| crystal | space group | system | theory | remark | result | experiment |
|---|---|---|---|---|---|---|
| ordered Mg1.5Zn0.5SnO4 | No. 166 | - | rigid-ion Morse (force field) | - | Voigt–Reuss–Hill shear modulus 49.22 GPa; E_VRH 133.1 GPa; elastic stiffness coefficient c11 249.6 GPa; elastic stiffness coefficient c12 113.6 GPa; elastic stiffness coefficient c13 87.99 GPa; elastic stiffness coefficient c33 276.2 GPa | - |
| ordered In0.5Al1.5O3 | No. 148 | on the lattice of GaAl3O6 | SevenNet-l3i5 (machine-learned potential) | - | Voigt–Reuss–Hill shear modulus 119.2 GPa; E_VRH 305.5 GPa; elastic stiffness coefficient c11 482.6 GPa; elastic stiffness coefficient c12 197.0 GPa; elastic stiffness coefficient c13 108.1 GPa; elastic stiffness coefficient c33 357.1 GPa | - |
| hafnium disulphide | No. 122 | - | PBE+D3(BJ) | - | Voigt–Reuss–Hill shear modulus 8.82 GPa; E_VRH 22.62 GPa; total energy relative to the octahedrally coordinated 1T polytype 394.9 meV atom⁻¹; Poisson's ratio from the Hill-averaged bulk and shear moduli 0.283; longitudinal wave speed c_L in a polycrystal 2.426 km s⁻¹ | - |
| ordered In0.2Ga0.4Al0.4Sb | No. 160 | - | PET-OMat-S (machine-learned potential) | - | Voigt–Reuss–Hill shear modulus 24.56 GPa; E_VRH 61.85 GPa; elastic stiffness coefficient c11 78.52 GPa; elastic stiffness coefficient c12 26.40 GPa; elastic stiffness coefficient c13 21.83 GPa; elastic stiffness coefficient c33 87.94 GPa | - |
| BaLaAlO4 | No. 107 | - | SevenNet-l3i5 (machine-learned potential) | doubtful: it relaxed to a cell whose proportions differ from the given one's by over 8% | Voigt–Reuss–Hill shear modulus 62.22 GPa; E_VRH 157.4 GPa; elastic stiffness coefficient c11 196.3 GPa; elastic stiffness coefficient c12 100.3 GPa; elastic stiffness coefficient c13 78.56 GPa; elastic stiffness coefficient c33 130.1 GPa | - |
| TaSTe | No. 216 | - | PET-OMat-S (machine-learned potential) | doubtful: the cell is unstable against strain in DFT | Voigt–Reuss–Hill shear modulus 14.90 GPa; E_VRH 41.11 GPa; elastic stiffness coefficient c11 73.60 GPa; elastic stiffness coefficient c12 48.24 GPa; elastic stiffness coefficient c44 16.60 GPa; Poisson's ratio from the Hill-averaged bulk and shear moduli 0.379 | - |
| bismuth(III) arsenate | No. 65 | - | DFT (PBEsol) | doubtful | Voigt–Reuss–Hill shear modulus 61.47 GPa; E_VRH 163.6 GPa; Poisson's ratio from the Hill-averaged bulk and shear moduli 0.331; longitudinal wave speed c_L in a polycrystal 5.695 km s⁻¹; v_t (polycrystal) 2.862 km s⁻¹; elastic Debye temperature θ_D 408.2 K | - |
| CuAu-ordered GaAs0.5Sb0.5 | - | - | DFT (PBEsol) | - | Voigt–Reuss–Hill shear modulus 35.00 GPa; E_VRH 87.55 GPa; elastic stiffness coefficient c11 110.2 GPa; elastic stiffness coefficient c12 23.15 GPa; elastic stiffness coefficient c13 42.01 GPa; elastic stiffness coefficient c33 92.43 GPa | - |
| NbTaC2 | P4/mmm | - | PET-OMat-S (machine-learned potential) | - | Voigt–Reuss–Hill shear modulus 166.9 GPa; E_VRH 422.6 GPa; elastic stiffness coefficient c11 511.6 GPa; elastic stiffness coefficient c12 248.2 GPa; elastic stiffness coefficient c13 141.2 GPa; elastic stiffness coefficient c33 619.3 GPa | - |
| Hf2TiNbN4 | No. 65 | - | SevenNet-0 (machine-learned potential) | - | Voigt–Reuss–Hill shear modulus 93.95 GPa; E_VRH 254.3 GPa; Poisson's ratio from the Hill-averaged bulk and shear moduli 0.353; longitudinal wave speed c_L in a polycrystal 6.334 km s⁻¹; v_t (polycrystal) 3.017 km s⁻¹; elastic Debye temperature θ_D 452.4 K | - |
| Al6Sb5Bi | No. 115 | - | DFT (PBE) | - | Voigt–Reuss–Hill shear modulus 27.91 GPa; E_VRH 70.03 GPa; elastic stiffness coefficient c11 89.86 GPa; elastic stiffness coefficient c12 18.58 GPa; elastic stiffness coefficient c13 34.39 GPa | - |
| GeTe | Pnma | - | rVV10 | - | Voigt–Reuss–Hill shear modulus 22.42 GPa; E_VRH 52.89 GPa; total energy with respect to the R3m structure 20.48 meV atom⁻¹; Poisson's ratio from the Hill-averaged bulk and shear moduli 0.179 | GeTe (R3m): shear modulus = 23.4 GPa (ultrasonic pulse-echo time of flight), Young's modulus = 50.9 GPa (resonant ultrasound spectroscopy at room temperature), Poisson's ratio = 0.27 (resonant ultrasound spectroscopy at room temperature) |
| Ta2TiVC4 | No. 10 | - | MACE-MPA-0 (machine-learned potential) | - | Voigt–Reuss–Hill shear modulus 205.9 GPa; E_VRH 508.6 GPa | - |
| CuPt-ordered GaAlAs2 | R3m | - | GFN1-xTB (tight binding) | - | Voigt–Reuss–Hill shear modulus 29.04 GPa; E_VRH 75.23 GPa; Poisson's ratio from the Hill-averaged bulk and shear moduli 0.295; H_V (empirical estimate) 4.385 GPa; longitudinal wave speed c_L in a polycrystal 4.722 km s⁻¹; v_t (polycrystal) 2.545 km s⁻¹ | - |
| B2NP | P3m1 | - | PET-MAD-S 1.6 (machine-learned potential) | - | Voigt–Reuss–Hill shear modulus 162.3 GPa; E_VRH 392.5 GPa; elastic stiffness coefficient c11 396.9 GPa; elastic stiffness coefficient c12 135.5 GPa; elastic stiffness coefficient c13 79.79 GPa; elastic stiffness coefficient c33 667.4 GPa | - |
| ordered Sn0.1Ge0.9 | No. 160 | - | SevenNet-0 (machine-learned potential) | - | Voigt–Reuss–Hill shear modulus 10.10 GPa; E_VRH 28.05 GPa; Poisson's ratio from the Hill-averaged bulk and shear moduli 0.389; H_V (empirical estimate) 1.525 GPa; longitudinal wave speed c_L in a polycrystal 3.292 km s⁻¹; v_t (polycrystal) 1.403 km s⁻¹ | - |